Simulation summary

## CdSmCsSe$_{3}$ (Cmcm, no. 63)
r2SCAN+rVV10 results
aa component of the lattice thermal conductivity tensor at 300 K (BTE with r2SCAN force constants): 1.88 W/m·K
lattice thermal conductivity along the b axis at 300 K (BTE, r2SCAN): 0.57 W/m·K
lattice thermal conductivity κ$_{L}$ in the c direction at 300 K from the phonon BTE with the r2SCAN functional: 1.22 W/m·K
phonon mean free path at 50% cumulative lattice thermal conductivity at 300 K (BTE, r2SCAN): 11.8 nm
isotopically pure average lattice thermal conductivity at 300 K (r2SCAN, BTE): 1.24 W/m·K
four-phonon contribution to the total scattering rate of heat-carrying phonons at 300 K (BTE, r2SCAN): 16.0 %

## alpha-quartz BeF2 (P3121)
rev-vdW-DF2 results
magnetic moment: 0.00 Bohr magnetons per atom

## Ga$_{2}$SrSe$_{2}$S$_{2}$ (Cccm, no. 66)
r2SCAN+rVV10 results
mass per unit volume: 4.25 g/cm³
formation energy with respect to competing phases: 13 meV per atom
cohesive energy (E$_{coh}$): 4.07 eV atom⁻¹

## Ga$_{8}$Se (I4/mmm, no. 139)
PBEsol results
magnetic moment: 0.00 Bohr magnetons per atom

## Zn$_{3}$Te$_{2}$Se (Cc, no. 9)
r2SCAN+rVV10 results
mass per unit volume: 5.61 g/cm³
formation energy with respect to competing phases: 13 meV per atom
cohesive energy (E$_{coh}$): 2.73 eV atom⁻¹

## AlFeNa$_{2}$Si$_{4}$O$_{12}$ (C2, no. 5)
HSE06, on the structure from r2SCAN+U, of the electrons alone, at long wavelengths results
optical birefringence: 0.019
n: 1.711

## TbFe4Si2 (Pnnm)
r2SCAN results
formation enthalpy: -0.39 eV atom⁻¹

## (10-14)-oriented CaSnB$_{2}$O$_{6}$ surface (R-3, no. 148)
r2SCAN results
γ$_{surf}$: 0.95 J m⁻²

## cubic Laves phase Fe$_{2}$Lu
r2SCAN results
maximum atomic magnetic moment μ$_{max}$: 2.51 μB
saturation magnetization: 0.92 T
magnitude of the spin polarization at the Fermi level: 74 %
ferromagnetic stabilization energy relative to the lowest competing magnetic order: 82 meV per magnetic atom
measured: ordered moment = 1.7 μB (for Fe, by neutron diffraction), saturation moment per atom = 0.99 μB (4.2 K, saturation magnetization)

## ZnBa$_{2}$Si$_{2}$O$_{7}$ (C2/c, no. 15)
r2SCAN results
mean atomic volume: 14.9 Å^3/atom
measured: volume = 14.81 Å³/atom (293 K, diffraction)

## lithium orthoantimonate (Li$_{3}$SbO$_{4}$) (P2/c, no. 13)
r2SCAN results
formation enthalpy: -2.02 eV atom⁻¹

## AsTeSe2 (P1)
HSE06 results
HSE06 minimum same-k energy spacing from the lowest conduction band to the next near the conduction band minimum (up to 5 eV): 0.40 eV
HSE06 electron effective mass averaged in the layer plane: 0.23 mₑ

## HgMg$_{2}$Se$_{3}$ (Cc, no. 9)
r2SCAN results
bulk elastic modulus: 49 GPa

## alumotantite (aluminium tantalate)
r2SCAN results
lattice thermal conductivity along the most conductive direction at 300 K (r2SCAN): 14.09 W/m·K

## K2LiBO3 (C2), (110) surface
r2SCAN results
γ$_{surf}$: 0.46 J m⁻²

## Bi3Mo2SbO12 (P1)
r2SCAN results
calculated band-gap energy: 2.10 eV